DFT results

With HSE06, we obtain for TlCaCrCl6 (space group P-31c) a calculated minimum direct band gap of 3.13 eV and a calculated band gap with SOC of 3.08 eV.
With HSE06, we obtain for Ca$_2$ZrVO$_6$ (calcium zirconium vanadium oxide) (space group C2/m) a calculated minimum direct band gap of 2.60 eV.
Calculations on SrCa$_2$MgBr$_8$ (strontium calcium magnesium bromide) (space group P2/m) with HSE06 yield a calculated minimum direct band gap of 5.31 eV, a calculated band gap with SOC of 5.17 eV and a calculated SOC-corrected minimum direct gap of 5.17 eV.
With r2SCAN+U, we obtain for Ca$_2$MnInO$_5$ (calcium manganese indium oxide) (space group P2$_1$) a calculated minimum direct band gap of 1.83 eV.
Calculations on C18H20Li2O12 (space group P-1) with r2SCAN+rVV10 yield a calculated minimum direct band gap of 1.70 eV.
Calculations on Tl$_2$TeAt$_4$ (space group I4/mmm) with HSE06 yield a calculated minimum direct band gap of 1.70 eV, a calculated band gap with SOC of 0.98 eV and a calculated SOC-corrected minimum direct gap of 0.98 eV.
Calculations on TiTl$_2$I$_4$Br$_2$ (space group C2/m) with HSE06 yield a calculated minimum direct band gap of 1.73 eV, a calculated band gap with SOC of 1.62 eV and a calculated SOC-corrected minimum direct gap of 1.64 eV.
Calculations on LaBiCl$_6$ (lanthanum bismuth chloride) (space group C2/m) with HSE06 yield a calculated minimum direct band gap of 4.71 eV, a calculated band gap with SOC of 3.58 eV and a calculated SOC-corrected minimum direct gap of 3.58 eV.
With HSE06, we obtain for K2PbZn2Se4 (space group C2/m) a calculated minimum direct band gap of 2.17 eV, a calculated band gap with SOC of 1.80 eV and a calculated SOC-corrected minimum direct gap of 1.96 eV.
Calculations on MnNb$_2$S$_6$ (manganese niobium sulfide) (space group C2/m) with HSE06 yield a calculated minimum direct band gap of 0.45 eV.
Experiment gives MgTi2O2(PO4)2 (P21/c) a band gap of 3.37 eV (powder, diffuse reflectance). Calculations on MgTi2O2(PO4)2 (space group P21/c) with GW (G₀W₀@r2SCAN) yield a calculated minimum direct band gap of 6.11 eV, a quasiparticle weight at the valence band maximum of 0.76 and a spectral weight of the quasiparticle peak at the CBM of 0.74.
With r2SCAN, we obtain for SrZr$_4$N$_6$ (strontium zirconium nitride) (space group Cmcm) a calculated minimum direct band gap of 0.92 eV.
With HSE06, we obtain for LiIn(CN2)2 (space group Pbcn) a calculated minimum direct band gap of 4.25 eV and a calculated band gap with SOC of 4.25 eV.
In experiments on CuGa5S8 (amorphous), the band gap is 2.0 eV (film, spray-pyrolysed). With HSE06, we obtain for CuGa$_5$S$_8$ (copper gallium sulfide) (space group C2) a calculated minimum direct band gap of 2.09 eV and a calculated band gap with SOC of 2.08 eV.
With r2SCAN+U, we obtain for AgCrP2O7 (space group P21/c) a calculated minimum direct band gap of 3.25 eV.
Calculations on RbK₂TlCl₄ (space group P2/m, #10) with HSE06 yield a calculated minimum direct band gap of 5.16 eV, a calculated band gap with SOC of 4.87 eV and a calculated SOC-corrected minimum direct gap of 4.91 eV.
With HSE06, we obtain for NaCuSO$_4$F (space group C2/c) a calculated minimum direct band gap of 4.39 eV.
With HSE06, we obtain for CoRbAsO$_4$ (space group R$\bar{3}$) a calculated minimum direct band gap of 3.77 eV.
Calculations on NaCa$_2$GaCl$_6$ (sodium calcium gallium chloride) (space group R3) with HSE06 yield a calculated minimum direct band gap of 4.87 eV and a calculated band gap with SOC of 4.86 eV.
Calculations on CaFe$_2$P$_4$O$_{14}$ (space group P$\bar{1}$) with HSE06 yield a calculated minimum direct band gap of 3.90 eV.
Calculations on SrCaSn$_2$S$_4$ (strontium calcium tin sulfide) (space group P2/m) with HSE06 yield a calculated minimum direct band gap of 1.76 eV, a calculated band gap with SOC of 1.72 eV and a calculated SOC-corrected minimum direct gap of 1.72 eV.
Calculations on Ag$_6$ScF$_{12}$ (silver scandium fluoride) (space group R$\bar{3}$) with HSE06 yield a calculated minimum direct band gap of 0.22 eV.
Calculations on NaCuIn$_2$Se$_4$ (sodium copper indium selenide) (space group I$\bar{4}$) with HSE06 yield a calculated minimum direct band gap of 1.35 eV and a calculated band gap with SOC of 1.33 eV.
Calculations on VK$_2$Br$_2$Cl$_4$ (space group I4/m) with HSE06 yield a calculated minimum direct band gap of 2.15 eV.
Calculations on RaZnAm2O5 (space group I4/mcm) with HSE06 yield a calculated minimum direct band gap of 2.62 eV.
As measured, Sc2S3 (Fddd) has a band gap of 2.8 eV. Calculations on Sc2S3 (space group R-3) with HSE06 yield a calculated minimum direct band gap of 2.83 eV and a calculated band gap with SOC of 2.40 eV.
Calculations on Ag$_2$V$_2$O$_7$ (silver vanadium oxide) (space group Fdd2) with HSE06 yield a calculated minimum direct band gap of 1.93 eV.
Calculations on RaVN₂ (space group Cmce, #64) with HSE06 yield a calculated minimum direct band gap of 1.28 eV, a calculated band gap with SOC of 1.17 eV and a calculated SOC-corrected minimum direct gap of 1.28 eV.
With r2SCAN+U, we obtain for Fe$_3$Ba$_2$HP$_6$O$_{22}$ (space group P$\bar{1}$) a calculated minimum direct band gap of 2.88 eV.
With HSE06, we obtain for AuSe$_4$S$_2$Br$_2$ (space group P$\bar{1}$) a calculated minimum direct band gap of 1.11 eV.
Calculations on CaPdNpO$_6$ (calcium palladium neptunium oxide) (space group P$\bar{3}$1c) with r2SCAN yield a calculated minimum direct band gap of 1.54 eV and a calculated band gap with SOC of 1.40 eV.
With r2SCAN, we obtain for KCd$_2$GaO$_4$ (potassium cadmium gallium oxide) (space group I$\bar{4}$2m) a calculated minimum direct band gap of 1.42 eV.